Simulation summary

With mTASK, we obtain for the (001) surface of CsInBr2 (C2/c) (13.3 Å film) (remark: doubtful) a calculated minimum direct energy gap of 4.499 eV.
With DFT (PBEsol), we obtain for CuPt2Co (P4/mmm) a v_L (polycrystal) of 4.820 km s⁻¹, a shear sound speed (polycrystalline) of 2.525 km s⁻¹ and a θ_D from the mean sound velocity of 356.5 K.
Calculations on the (10-10) surface of yttrium selenide fluoride (YSeF) (P6_3/mmc) (d_slab = 10.5 Å) with HISS+SOC yield an electron affinity (EA) of 3.9 eV.
With HSE06 hybrid DFT, we obtain for the (001) surface of rock salt scandium monoarsenide (d_slab = 13.5 Å) (remark: doubtful: it includes the strain energy of another functional's geometry) a γ_surf of 0.7 J m⁻².
With HSE06 hybrid DFT, we obtain for Sn8Cu2Au3Pd (Pm) a D(E) averaged from about 0.4 eV below to about 0.4 eV above E_F of 0.321 states/eV per atom and an enthalpy of mixing ΔH_mix from the R-3m end members Pd2CuSn4 and Au2CuSn4 of -2.413 meV per atom.
With r2SCAN meta-GGA, we obtain for a neutral Sr-on-Si antisite in SrSiO3 (Pm-3m) (40-atom cell, from the pure elements) (remark: doubtful) an energy of formation of 8.3 eV.
With r2SCAN meta-GGA, we obtain for a Va_Mg^0 center in Pd3MgO6 (Cmmm) (40-atom simulation cell) an average outward displacement of the defect's nearest neighbors of 0.109 Å and a largest atomic shift in the host crystal of 0.148 Å.
Calculations on a S_F center (site 4 of 4) in Zn3Sr4F14 (P-62m) (substitution level 1/28) with r2SCAN+rVV10 yield a net magnetic moment of the simulation cell (spin only) of 1 μB and a maximum site-projected spin moment of 0.584 μB.
With HSE06 hybrid DFT, we obtain for the (110) surface of TaTi2Ge (P4/mmm) (d_slab = 4.7 Å) a WF of 4.6 eV.
Calculations on Ga3Al2NP4 (C2) with r2SCAN+D4 (remark: doubtful: it includes the strain energy of another functional's geometry) yield a formation energy from the elements of -0.6 eV atom⁻¹.
With PET-MAD-S 1.6 (machine-learned potential), we obtain for CdHg2SeTe2 (Cmc21) a lowest zone-centre optic mode frequency (negative when imaginary) of 22.69 cm^-1.
Calculations on the (100) surface of Al2Cu4Ag (I4/mmm) (d_slab = 4.5 Å) with r2SCAN meta-GGA yield a γ_surf of 1.6 J m⁻².
Calculations on the (100) surface of AlIn4P4Sb (I-4m2) (d_slab = 8.4 Å) with HSEsol+SOC (remark: doubtful: this k-mesh is coarse for a metal) yield an ionisation energy of 5.0 eV.
With DFT (PBEsol), we obtain for a Mo_Co center in fct PtCo (substitution level 1/16) a D(E) averaged from about 0.4 eV below to about 0.4 eV above E_F of 1.151 states/eV per atom, a spin polarization P close to the Fermi level of -54.77 %, a net magnetic moment of the simulation cell (spin only) of 31.91 μB and a maximum site-projected spin moment of 1.931 μB.
With r2SCAN+SOC, we obtain for In substituting for Al (site 1 of 2) in Ga3Al4P7 (Imm2) (1 in 8) a substitution energy E_sub of 0.8 eV.
With DFT (PBEsol), we obtain for a Bi_Se center (site 1 of 3) in Zn5Be2S4Se3 (R3m) (substitution level 1/9) a substitution energy E_sub of 3.4 eV.
Calculations on the (010) surface of CoSc2Si2 (C2/m) (d_slab = 5.9 Å) with HSE06 hybrid DFT (remark: doubtful: it includes the strain energy of another functional's geometry) yield a γ_surf of 2.2 J m⁻².
With HSEsol, we obtain for Th2S2SeH2 (R-3m) (remark: doubtful) a hole effective mass (harmonic mean over directions) of 1.029 m₀.
Calculations on the (001) surface of ordered NiGe0.5Si0.5 (P2_1/m) (d_slab = 5.7 Å) with SevenNet-l3i5 (machine-learned potential) yield a γ_surf of 1.0 J m⁻².
With HSE06 hybrid DFT, we obtain for Pd substituting for Cu (site 2 of 2) in PtCu3 (I4/mmm) (1 in 24) a substitution energy E_sub of 0.1 eV.
Calculations on TaNb3W2C3 (P3m1) with r2SCAN meta-GGA yield a D(E) averaged from about 0.4 eV below to about 0.4 eV above E_F of 0.363 states/eV per atom.
With MACE-MPA-0 (machine-learned potential), we obtain for a Va_Al^0 center in Al3CuAuNiZr3 (P3) (27-site supercell, all Δμ = 0 relative to the elemental phases) an energy of formation of 2.7 eV.
Calculations on Ni2PtB (Cmcm) with PET-OMat-S (machine-learned potential) yield a volume of 11 Å^3/atom.
Calculations on alpha-molybdenum monoboride with r2SCAN meta-GGA yield a formation energy from the elements of -0.5 eV atom⁻¹. Experimentally, it has a formation enthalpy of -103.9 kJ/mol (powder, 298 K).